HSE run on stillwellite-type BaBAsO5 finished: theoretical minimum direct energy gap = 5.87 eV, density ρ = 4.56 g/cm^3, formation energy with respect to competing phases = -24 meV atom⁻¹
r²SCAN run on ordered Zr0.5Ti0.5N in P4/mmm finished: difference in reflectivity between polarization directions at a wavelength of 633 nm = 0 points, mean imaginary relative permittivity ε″ due to interband transitions in the 800–2500 nm range = 3.8, ⟨σ_abs⟩/V over the 700–1350 nm band for a small sphere in H₂O = 1.65 μm² per μm³, ⟨σ_abs⟩/V over the 400–700 nm band for a small sphere in H₂O = 49.3 μm² per μm³
r²SCAN run on half-Heusler YNiBi in F-43m finished: atomic volume = 22.4 Å^3/atom
r²SCAN run on ZnHfO3 in R-3c finished: density ρ = 8.21 g/cm^3, formation energy with respect to competing phases = 79 meV atom⁻¹, cohesive energy = 6.13 eV per atom
BSE on r2SCAN run on CeMgSbN in P4/nmm finished: X-ray linear dichroism (XLD) at the nitrogen K edge = 0.85 Mb, BSE depth of the lowest-energy N K-edge XAS peak below the CBM = -0.4 eV
HSE06+D3 run on Bi4Ga2S9 in P-3c1 finished: magnetic moment per atom = 0.00 μ_B/atom
r2SCAN, quasi-harmonic to first order run on c-BN finished: direction-averaged linear expansion coefficient αL(300 K) computed with the r2SCAN functional = 1.8 ×10⁻⁶ K⁻¹, mean linear CTE (300–1000 K, r2SCAN) = 4.2 ×10⁻⁶ K⁻¹, average Grüneisen parameter at 300 K (r2SCAN) = 0.91, constant-volume thermal pressure coefficient at 300 K from the r2SCAN functional = 2.04 MPa/K [experimental value: linear thermal expansion coefficient 3.5 10⁻⁶/K (zincblende, 273 to 673 K)]
MPB, on r2SCAN+rVV10 with the gap of HSE06 run on Al2SiTe in I-42d (remark: the shortest wavelength that was tried) finished: shortest anomalous-dispersion wavelength λ_min of a waveguide = 873 nm
r2SCAN+rVV10 run on CuCdAlS3 in C222 finished: density ρ = 4.09 g/cm^3, formation energy with respect to competing phases = 23 meV atom⁻¹, cohesive energy = 3.96 eV per atom
r2SCANh run on In2BAs3O12 in P63/m finished: magnetic moment per atom = 0.00 μ_B/atom
r²SCAN run on Nb5Ga3 in I4/mcm, (111) facet finished: surface energy γ = 2.29 J m-2
r²SCAN run on ScNbGaC in P-6m2 finished: density ρ = 5.90 g/cm^3, formation energy with respect to competing phases = 39 meV atom⁻¹, cohesive energy = 5.90 eV per atom, N(EF) = 0.32 per eV per atom
r²SCAN run on AgS2 in Pa-3 finished: magnetic moment per atom = 0.00 μ_B/atom
LDA run on CdInAsS in R3m, compare: mixture finished: theoretical LDA band gap = 0.00 eV
GGA-PBEsol run on Na2PdP in Cmcm finished: bulk modulus B0 = 39 GPa
Ziman's formula (on r2SCAN's electron-phonon coupling, with PBEsol's spin-orbit correction) run on BiIn3Te2 in I4/mmm finished: relative increase in electron-phonon resistivity with temperature at 300 K in r²SCAN (spin-orbit correction included, if any) = 0.340 % per K
HSE run on LiYMo2O8 in P-1 finished: theoretical energy gap = 4.94 eV
r²SCAN run on wurtsalt ZnZrN2 in P3m1 finished: electronic contribution to the dielectric constant = 7.95, wavenumber of the lowest optical phonon at the Γ point = 99 cm-1, ω_max(Γ) with LO–TO splitting = 734 cm-1, average frequency of the IR-active modes = 231 cm-1
a photodiode's simulation (drift-diffusion, with HSE06's gap and AMSET on r2SCAN's bands) run on PbB4O7 in Pmn21 finished: bandwidth × quantum efficiency = 0.00 GHz, quantum efficiency η at λ = 580 nm = 0.00 %
r²SCAN run on Pt3Te2 in R32 finished: width of the photon-energy range with indefinite permittivity = 0.00 eV, CIE 1976 a,b chroma = 6.7, CIE 1976 lightness (L*) = 79, CIELAB red–green component = 0.00, b* (yellowness/blueness) = 7, minimum ħω_p over polarizations = 3.75 eV
r2SCAN's bands fitted to HSE06's (with spin-orbit coupling) run on MgSnP2 in I-42d, temperature: 900, bands: hse06, carriers: electrons, doping: 19 finished: input bandgap (HSE06+SOC) = 2.09 eV
HSE run on ordered ZnTe0.8S0.2 in P3m1 finished: valence band complexity factor Nv*K* from HSE06 = 1.3, minimum effective mass of holes over all directions at the HSE06 level = 0.23 m₀, minimum same-k energy spacing between the topmost valence band and the next near the valence band maximum in HSE06 = 0.09 eV, assured hole Fermi surface complexity factor (HSE06) = 1.3, assured hole density-of-states effective mass (HSE06) = 0.41 m₀
G0W0@r2SCAN run on orthorhombic LiGaS2, gap: G0W0, wavelength: 589, thickness: 500 finished: theoretical G₀W₀ quasiparticle gap to which the spectrum is aligned = 4.90 eV [experimental value: optical gap 4.02 eV (at 80 K, from a Tauc plot of absorption, on a single crystal)]
HSE run on MgPt3O6 in Cmmm finished: atomic volume = 11.1 Å^3/atom
Boltzmann equation in r2SCAN run on orthorhombic LaLuO3 finished: off-diagonal share of the lattice thermal conductivity at 300 K from r2SCAN Boltzmann transport = 16.13 %, ratio of largest to smallest principal lattice thermal conductivity at 300 K from the phonon Boltzmann equation at the r²SCAN level = 1.05, lowest principal lattice thermal conductivity at 300 K from the phonon Boltzmann equation with r2SCAN force constants = 2.79 W m⁻¹ K⁻¹, mean ratio of phonon line width to phonon frequency at 300 K (DFT-BTE, r2SCAN) = 4.11 %, average lattice thermal conductivity at 300 K (r2SCAN) = 2.9 W m⁻¹ K⁻¹
r2SCAN, of the electrons alone, at long wavelengths run on Sc2Sn2O7 in P21/c finished: birefringence Δn = 0.063, refractive index n = 1.960
r²SCAN run on BiPdSe in P213 finished: theoretical energy gap = 0.00 eV [experimental value: band gap 0 eV (a metal, no gap)]
PBEsol, for the best-conducting or the mean polarisation run on Tm6Ni2Sn in Immm, wavelength: 633, thickness: 10 (remark: above a zero of ε1 at 1.43 eV that is too damped to count) finished: lowest plasmon excitation energy (polarization-averaged or polarized along the best-conducting direction) = 13.86 eV
r²SCAN run on Cu2CdSnTeS3 in Cm finished: κ_lat along the a axis at 300 K from the phonon Boltzmann equation in r2SCAN = 4.68 W m⁻¹ K⁻¹, κph(300 K) parallel to b from the Peierls–Boltzmann equation at the r²SCAN level = 4.74 W m⁻¹ K⁻¹, lattice thermal conductivity along the c axis at 300 K (BTE, r2SCAN) = 4.22 W m⁻¹ K⁻¹, phonon mean free path at 50% cumulative lattice thermal conductivity at 300 K (BTE, r2SCAN) = 114.3 nm, isotropic average of the lattice thermal conductivity tensor at 300 K without isotopic disorder (phonon Boltzmann equation, r2SCAN meta-GGA) = 4.51 W m⁻¹ K⁻¹, τ_4ph⁻¹/τ_tot⁻¹ for heat-carrying modes (r2SCAN-BTE, T = 300 K) = 18.0 %
r²SCAN run on GdIrGe2 in Immm finished: bulk modulus B0 = 131 GPa
r2SCAN, with independent particles run on Sr2IrO3 in Immm finished: extinction coefficient κ of the film at a wavelength of 193 nm = 0.67, refractive index n of the film at 193 nm = 2.15, film thickness required to reach an optical density of 3 at 193 nm = 156 nm
r²SCAN run on Ca2ScNi7P3 in I-4m2, (001) surface, no spin finished: surface energy γ = 1.09 J m-2